DFT results

1. KAg3Se2 (space group P-3m1): HSE06 calculated electronic band gap 2.40 eV; vs measured: KAg3Se2 (C2/m): band gap = 1.0 eV (powder, UV-vis spectroscopy)
2. NbAl (space group #8): LDA (remark: doubtful: it includes the strain energy of another functional's geometry) ΔEf -0.23 eV per atom
3. CrPb2 (space group P6222): r2SCAN (remark: not the ground state) ΔEf 0.33 eV per atom
4. YRu2Ga2C (space group #123), constrained to the YFe2Ga2C lattice: LDA electronic density of states near the Fermi level (within about 0.2 eV) 0.481 states/eV per atom
5. Ga5N2As3 (space group R3m): r2SCAN lowest optical-branch frequency at the BZ center (negative for an imaginary mode) 48.92 cm⁻¹
6. CsAgSiF6 (space group P312): r2SCAN average volume per atom 19.0 Å³ per atom
7. BaIrPdO6 (space group #149), -2.4% biaxial strain in (0001), no Poisson relaxation: r2SCAN calculated electronic band gap 0.30 eV
8. TiCuAl (space group #129): MACE-MPA-0 (machine-learned potential) (remark: without LO-TO splitting) maximum zone-center phonon frequency (no LO-TO splitting) 297 cm⁻¹
9. LaPt2Ge2 (space group #139): rev-vdW-DF2 average volume per atom 20.2 Å³ per atom
10. W3Zn (space group #223): BEEF-vdW average volume per atom 15.6 Å³ per atom
11. TaCu2Al (space group #225): r2SCAN+SOC ΔEf -0.03 eV per atom
12. Zn2As3Br (space group C2/c): PBEsol hole eff. mass (directional harmonic avg.) 0.513 m₀, Hill shear modulus 28.25 GPa, VRH Young's modulus 70.73 GPa, polycrystalline Poisson's ratio ν (Hill average) 0.252, polycrystalline longitudinal sound velocity 3.945 km/s
13. Ba4O3 (space group #215), +2.4% (111) biaxial strain: MACE-MPA-0 (machine-learned potential) lowest optical-branch frequency at the BZ center (negative for an imaginary mode) 67.48 cm⁻¹
14. Hg2SSe (space group #115): PBEsol average volume per atom 27.1 Å³ per atom
15. MgSrAu2Zn2 (space group #164): PET-OMat-S (machine-learned potential) average volume per atom 21.5 Å³ per atom
16. NbWSi (space group #69), constrained to the HfWSi lattice: r2SCAN+SOC electronic density of states near the Fermi level (within about 0.2 eV) 0.767 states/eV per atom